Simulation summary

formula  symmetry  case  experiment  theory  volume [Å3/atom]
gamma-CuTi-type AgZr  -  -  volume 19.85 Å³/atom (diffraction)  rVV10  20.6
L12 ScAl3  Pm-3m  -3% biaxial strain in the (110) plane  -  PET-OMAD-S (machine-learned potential)  16.1
2H-carborundum  -  (10$\bar{1}$0) biaxial strain, ε = -0.75%  unstrained SiC (P63mc): volume 10.34 Å³/atom (diffraction)  PET-OMat-S+D3(BJ) (machine-learned potential)  10.1
rhombohedral NiAl  R$\bar{3}$m, no. 166  -  NiAl (Pm-3m): volume 11.96 Å³/atom (diffraction)  DFT (PBEsol)  12.2
body-centered cubic elemental rubidium  -  3 GPa  Rb (Im-3m) at ambient pressure: volume 87.10 Å³/atom (5 K, diffraction)  SevenNet-0 (machine-learned potential)  58.4
cubic AuMo  Pm$\bar{3}$m, no. 221  -  -  r2SCAN meta-GGA  16.7
LiAg  P-6m2  -  LiAg (Pm-3m): volume 15.90 Å³/atom (diffraction)  DFT (PBE)  16.7
AlB2-type hafnium diboride  -  10 GPa  HfB2 (P6/mmm) at ambient pressure: volume 9.90 Å³/atom (diffraction)  DFT-LDA  9.2
Zr2TaHfN4  P-6m2  -  -  PW91  11.7
cubic V$_3$Ta  Fm$\bar{3}$m, no. 225  -  -  DFT (PBEsol)  14.2
tetragonal ordered InP$_{0.5}$As$_{0.5}$  I$\bar{4}$2d, no. 122  -  -  DFT-LDA  26.0
diamond-cubic Ge  Fd-3m  at 3 GPa  Ge (Fd-3m) at ambient pressure: volume 22.64 Å³/atom (298 K, diffraction)  Tersoff (force field)  21.8
rhombohedral tungsten telluride  R3m, no. 160  -  -  rev-vdW-DF2  25.8
rhombohedral BaTiO3  R3m  at 7.5 GPa  BaTiO3 (R3m) at ambient pressure: volume 12.85 Å³/atom (diffraction)  DFT (PBEsol)  12.1
gallium(III) phosphide  -  -  volume 20.24 Å³/atom (diffraction)  MS2  20.7
rock-salt strontium monoselenide  -  -  volume 30.23 Å³/atom (diffraction)  rSCAN  30.9